First-principles data

Sr2Al2SnSi (Imm2, no. 44); r2SCAN meta-GGA; average volume per atom 27.1 Å3/atom
Nb3TeCl7 (P-3m1); r2SCAN+rVV10; average volume per atom 23.6 Å3/atom
SrNiH3 (Pm-3m); r2SCAN meta-GGA; average volume per atom 9.8 Å3/atom
LaOS (C2/m, no. 12); r2SCAN meta-GGA; average volume per atom 20.7 Å3/atom [measured: LaOS (Cmce): volume 19.43 Å³/atom (diffraction)]
Zn2NCl (Pna21); r2SCAN+rVV10; average volume per atom 16.4 Å3/atom
Sr7Tl6I2 (I4/mmm); r2SCAN+rVV10; average volume per atom 34.0 Å3/atom
Rb2LiCoF6 (P-3m1, no. 164); r2SCAN+U; average volume per atom 14.5 Å3/atom
Zn3(BO3)2 (zinc orthoborate) (P-1, no. 2); r2SCAN meta-GGA; average volume per atom 11.6 Å3/atom [measured: Zn3(BO3)2 (Cc): volume 11.16 Å³/atom (diffraction)]
Zr4InC2S (P-6m2, no. 187); r2SCAN meta-GGA; average volume per atom 17.0 Å3/atom
HoAg2Ga (F-43m, no. 216); r2SCAN meta-GGA; average volume per atom 19.3 Å3/atom
SbBr3 (antimony tribromide) (R3c, no. 161); r2SCAN+D3; average volume per atom 36.0 Å3/atom [measured: SbBr3 (P212121): volume 34.39 Å³/atom (diffraction)]
Y2O2(C2O4) (C2/m, no. 12); r2SCAN meta-GGA; average volume per atom 12.0 Å3/atom
SrSn2F6 (Cmcm, no. 63); r2SCAN+rVV10; average volume per atom 17.5 Å3/atom
Ra2SrCl6 (P-62m, no. 189); r2SCAN+rVV10; average volume per atom 28.7 Å3/atom
Fe3Pt2Ga (Cmmm, no. 65); r2SCAN+rVV10; average volume per atom 13.4 Å3/atom
LuMo6S8 (R-3); r2SCAN meta-GGA; average volume per atom 18.0 Å3/atom
Li2AgSb (F-43m, no. 216); r2SCAN meta-GGA; average volume per atom 18.1 Å3/atom [measured: volume 17.83 Å³/atom (diffraction)]
Sr5Hg7Ti12O36 (Imm2, no. 44); r2SCAN meta-GGA; average volume per atom 11.7 Å3/atom
Pb4OSe3 (P21/m); r2SCAN+rVV10; average volume per atom 27.4 Å3/atom
calcite-type iron borate (R-3c, no. 167); r2SCAN+U; average volume per atom 9.0 Å3/atom [measured: volume 8.95 Å³/atom (diffraction)]
GaAsCl (P-3m1, no. 164); r2SCAN+rVV10; average volume per atom 26.0 Å3/atom
TaSbO4 (C2/c, no. 15); HSE06 hybrid DFT; average volume per atom 13.7 Å3/atom [measured: TaSbO4 (Pnna): volume 13.37 Å³/atom (diffraction)]
WO3 (tungsten trioxide) (R3c, no. 161); r2SCAN+U; average volume per atom 13.4 Å3/atom [measured: WO3 (P21/c): volume 13.24 Å³/atom (diffraction)]
SrPtGa (Pnma, no. 62); r2SCAN meta-GGA; average volume per atom 21.9 Å3/atom